monoclinic magnesium iodate [#4]
functional: HSE06
net spin moment: 0.00 μ_B/atom

AgCu2NbSe4 [P-42m]
functional: r²SCAN
mh* along the heaviest direction: 1.088 m_e
separation ΔE between the top valence band and the next lower band at the hole band edge: 0.00 eV

Lu3In [P63/mmc]
functional: r²SCAN
volumetric mass density: 10.05 g cm⁻³
energy relative to the most stable decomposition products: 9 meV/atom
cohesive energy (E_coh): 4.15 eV/atom
density of states at the Fermi level: 0.78 per eV per atom

BaCu2 [Cmcm]
functional: r²SCAN
net spin moment: 0.00 μ_B/atom

tetragonal cadmium diarsenide [#98]
functional: DD-RSH-CAM with spin-orbit coupling
theoretical Eg^dir − Eg (DD-RSH-CAM): 0.51 eV

cubic BaZrO3 [Pm-3m], start: HSE06
functional: GW (G₀W₀@HSE06)
theoretical energy gap: 5.55 eV
lab value: band gap = 4.97 eV (powder, 295 K, diffuse reflectance)

rhombohedral KGeF3 [#160]
functional: HSE06
theoretical energy gap: 5.50 eV

ZnWO4 [P2/c]
functional: HSE06
εs: 18.4
lab value: static permittivity = 16.6

Ca2AlNbO6 [R-3]
functional: r²SCAN
ω_max(Γ) without LO-TO splitting: 850 cm-1
position of the strongest Raman peak between 700 and 1400 cm⁻¹: 850 cm-1
dS/dΩ of the strongest Raman line within 700–1400 cm⁻¹: 263.6 10⁻⁹ per cm and steradian
Raman efficiency summed over all non-longitudinal modes between 700 and 1400 cm⁻¹: 263.6 10⁻⁹ per cm and steradian
fraction of the full spectrum's integrated Raman intensity due to the strongest line from 700 to 1400 cm⁻¹: 42 %

hexagonal LaMgPd intermetallic [#189]
functional: r²SCAN
volumetric mass density: 6.21 g cm⁻³
energy relative to the most stable decomposition products: -11 meV/atom
cohesive energy (E_coh): 3.91 eV/atom
density of states at the Fermi level: 0.72 per eV per atom

monoclinic calcium pyroniobate [#9]
functional: HSE06
theoretical minimum vertical gap between the valence and conduction bands: 3.21 eV
volumetric mass density: 4.43 g cm⁻³
lab value: Ca2Nb2O7 (phase not stated): density = 4.496 g/cm³ (from XRD lattice parameters)

cubic palladium thallium boride (Pd6Tl2B) [#225]
functional: r²SCAN
charge-current spin polarization Pj (majority spin positive): 0.0 %